PBE+D3(BJ) run on Cu2ClI (space group Pmc21), (010) surface, 21.0 Å film finished: electron affinity = 3.54 eV
GGA-PBEsol run on NaBiS2 (space group R-3m), (11-20) surface, 6.0 Å film finished: electron affinity = 4.00 eV
GGA-PBEsol run on antifluorite magnesium stannide(110) (space group Fm-3m, cubic), 9.5 Å film finished: electron affinity = 3.49 eV
PBE0@PBE run on Pb3Se2Te (space group I4/mmm), (110) surface, 12.5 Å film finished: electron affinity = 3.16 eV
r2SCAN+rVV10 run on anti-Ruddlesden-Popper Ca4P2O(100), 11.3 Å film finished: electron affinity = 2.66 eV
GGA-PBEsol run on Hg2AsI(11-20) (space group R3m, rhombohedral), 9.0 Å film finished: electron affinity = 3.94 eV
PBE0@PBE run on indium gallium aluminum phosphide InGaAlP3 (space group Cm, monoclinic), (010) surface plane, 8.0 Å film finished: electron affinity = 3.44 eV
PBE+rVV10L run on 1T-tin diselenide, 2D sheet, 1 layer finished: electron affinity = 5.23 eV; vs measured: SnSe2 (P-3m1): electron affinity = 5.18 eV (n-type)
GGA-PBEsol run on Sb4SeTe5(010) (space group Cm, monoclinic), 8.5 Å film finished: electron affinity = 4.11 eV
HSE06 run on alpha-GeSe (space group Pnma), sheet, 1 layer finished: electron affinity = 3.21 eV; vs measured: GeSe (Pnma): electron affinity = 4.27 eV (ionisation energy less the band gap)
PBEsol+D3(BJ) run on PbHgSeTe (space group P63mc, hexagonal), 2D sheet, 1 layer (remark: doubtful) finished: electron affinity = 5.31 eV
GGA-PBEsol run on silver aluminum sulfide (AgAlS2) (space group P3m1, trigonal), (11-20) surface plane, 5.2 Å film finished: electron affinity = 4.65 eV